DFT results

PBEsol+D3(BJ) run on orthorhombic silver thiophosphate in Pmn21, tellurium dopant on a sulfur site (site 2 of 3), 1 in 16 finished: computed max. energy gap near E_F = 0.683 eV, computed E_LUMO − E_HOMO = 0.683 eV; vs expt.: undoped Ag3PS4 (Pmn21): band gap = 2.43 eV (powder, diffuse reflectance)
HSE06 hybrid DFT run on monoclinic InGa3As3Sb in Pm, neutral arsenic vacancy (next to 3 Ga and 1 In), 32-atom cell finished: computed max. energy gap near E_F = 0.207 eV, computed E_LUMO − E_HOMO = 0.000 eV
HSE03 run on monoclinic CsAuNH3 in C2/c finished: computed max. energy gap near E_F = 0.995 eV, computed E_LUMO − E_HOMO = 0.995 eV
HSE06 hybrid DFT run on Au2BrI, 2D form finished: computed max. energy gap near E_F = 2.926 eV, computed E_LUMO − E_HOMO = 2.926 eV
r2SCAN meta-GGA run on haradaite (SrVSi2O7), nitrogen dopant on an oxygen site (site 4 of 4), 1 in 28 finished: computed max. energy gap near E_F = 1.498 eV, computed E_LUMO − E_HOMO = 1.083 eV
DD-RSH-CAM run on rhombohedral ScAgSe2 in R3m finished: computed max. energy gap near E_F = 2.059 eV, computed E_LUMO − E_HOMO = 2.059 eV
HSE06 hybrid DFT run on monoclinic Mo3Re2S7Te3 in Cm finished: computed max. energy gap near E_F = 0.591 eV, computed E_LUMO − E_HOMO = 0.591 eV
r2SCAN+D3(BJ) run on triclinic BSeS in P-1, arsenic dopant on a selenium site, 1 in 12 finished: computed max. energy gap near E_F = 1.010 eV, computed E_LUMO − E_HOMO = 0.673 eV
r2SCAN meta-GGA run on orthorhombic Mg4STe3 in Pmm2, neutral tellurium vacancy (site 1 of 2), 32-atom cell finished: computed max. energy gap near E_F = 1.789 eV, computed E_LUMO − E_HOMO = 1.789 eV
AM05 run on tetragonal HfSnO4 in P-421m finished: computed max. energy gap near E_F = 2.604 eV, computed E_LUMO − E_HOMO = 2.604 eV
HSE06 hybrid DFT run on triclinic TiAgF6 in P-1, neutral fluorine vacancy (site 1 of 3), 32-atom cell finished: computed max. energy gap near E_F = 2.655 eV, computed E_LUMO − E_HOMO = 0.301 eV, net spin magnetization integrated over the cell = 3 μB, highest spin magnetic moment among all atomic sites = 0.697 μB
HISS+SOC run on monoclinic boron disulfide in P21/c, tellurium dopant on a sulfur site (site 2 of 4), 3.12% Te finished: computed max. energy gap near E_F = 3.291 eV, computed E_LUMO − E_HOMO = 3.291 eV